Calculated properties

Task: estimate the AM05 result for the (001) surface of monoclinic HfO2 [P21/c] (10.3 Å film).
Answer: ionization potential 6.9 eV

Q: What does DFT-PBEsol give for the (11-20) ordered CdS0.5Te0.5 surface [P3m1] (d_slab = 8.7 Å)?
A: The ionization potential is 5.6 eV.

Task: estimate the HSEsol result for the (11-20) surface of InAlPSb [P3m1] (8.6 Å film).
Answer: ionization potential 5.6 eV

Q: What does revPBE+D3(BJ) give for the (11-20) wurtzite GaSb surface (d_slab = 6.5 Å)?
A: The ionization potential is 4.8 eV.
As measured, GaSb (F-43m) has an ionisation energy of 4.76 eV.

Task: estimate the r2SCAN+D4 result for a freestanding sheet of ordered Sb2Se1.5Te1.5 [Pm] (layer number N = 1) (remark: doubtful).
Answer: ionization potential 5.0 eV

Task: estimate the vdW-DF-C09 result for a freestanding sheet of ordered Sb2S1.5Te1.5 [Cm] (2L) (remark: doubtful).
Answer: ionization potential 4.7 eV

Task: estimate the HSE06@PBE result for a sheet of 1T-HfSe2 [P-3m1] (4 layers).
Answer: ionization potential 5.9 eV

Task: estimate the DFT-PBE result for the (110) SiSe2 surface [I-42d] (d_slab = 8.5 Å).
Answer: ionization potential 6.2 eV

Q: What does rev-vdW-DF2 give for a freestanding sheet of beta-GaTe (3L)?
A: The ionization potential is 4.9 eV.
As measured, GaTe (C2/m) has an ionisation energy of 4.95 eV.

Q: What does DFT (LDA) give for the (100) surface of SnGeO4 [P-421m] (9.2 Å film)?
A: The ionization potential is 8.0 eV.

Task: estimate the r2SCAN+rVV10 result for a freestanding sheet of rhombohedral MoS2 (2L) (remark: doubtful).
Answer: ionization potential 5.5 eV
As measured, MoS2 (2H monolayer, P63/mmc) has an ionisation energy of 6.02 eV (monolayer, UPS).

Q: What does MS2 give for the (110) zinc-blende GaP surface [F-43m] (d_slab = 11.7 Å)?
A: The ionization potential is 5.6 eV.
In the lab, it shows an ionisation energy of 6.01 eV ((110) face).